Computed values

Compound  Symmetry  experiment  Theory  Remark  Formation enthalpy [eV/atom]
Mo<sub>3</sub>Ni<sub>2</sub>O<sub>8</sub>  P6<sub>3</sub>mc  -  MS2  -  -1.71
η-AuSn4  Ccce  AuSn4 (phase not stated): formation enthalpy -9.25 kcal/mol (298.15 K)  r²SCAN+rVV10  -  -0.01
Ga<sub>2</sub>Y  P6/mmm  formation enthalpy -204.3 kJ/mol (powder, high-temperature direct synthesis calorimetry)  rVV10  -  -0.60
NaO<sub>10</sub>Te<sub>4</sub>Y  P4<sub>2</sub>/nbc  -  BLYP  -  -1.57
layered LiO<sub>2</sub>V  -  -  revPBE  -  -2.11
Li3Al2  R-3m  -  HSE  -  -0.22
monoclinic NiP<sub>2</sub>  C2/c  formation enthalpy -129.3 kJ/mol, or -0.4467 eV/atom (298 K, relative to white phosphorus)  r²SCAN+rVV10  -  -0.42
rock-salt PYb  -  -  BLYP  -  -1.20
Sr2Bi2O5  Pnma  -  HSE  -  -1.95
FeGe<sub>3</sub>K<sub>2</sub>Se<sub>8</sub>  P2<sub>1</sub>  -  r²SCAN0  -  -0.77
PdCrO2  R-3m  -  HSE06+D3  -  -1.63
marcasite-type RuAs2  Pnnm  -  revPBE+D3  -  -0.45
AlNiY  P-62m  -  PET-OMATPES (a learned potential that was trained on r²SCAN), at its own relaxed structure and not DFT's  -  -0.59
S<sub>3</sub>SnTl<sub>2</sub>  C2/m  -  GGA-PBEsol  -  -0.37
C14 Mn<sub>2</sub>Ti  -  formation enthalpy -86.75 kJ/mol (298 K, drop calorimetry)  r²SCAN+D3  -  -0.14
chalcopyrite CdP<sub>2</sub>Si  -  formation enthalpy -108.8 kJ/mol, or -0.2819 eV/atom  B3LYP  -  -0.29
wurtzite CdSe  -  formation enthalpy -144.8 kJ/mol  PBE0  -  -0.77
ilmenite FeO<sub>3</sub>Ti  R-3  formation enthalpy -1231.2 kJ/mol (ilmenite, 298.15 K)  vdW-DF3-opt2  -  -2.41
CsS<sub>2</sub>Sb  P2<sub>1</sub>/c  -  rVV10  -  -0.81
rock-salt AgBr  Fm-3m  formation enthalpy -100.4 kJ/mol (bromargyrite, 298 K)  GGA-PBE  -  -0.32
ZnIn2Te4  I-4  -  SCAN  -  -0.42
STl<sub>2</sub>  R3  STl2 (anti-CdI2 type): formation enthalpy -97 kJ/mol  HSE  it relaxed far from the starting structure  -0.37
LaO<sub>4</sub>V  P2<sub>1</sub>/c  -  r²SCAN0  -  -3.34
Ba2ZnWO6  Fm-3m  -  r²SCANh  -  -2.70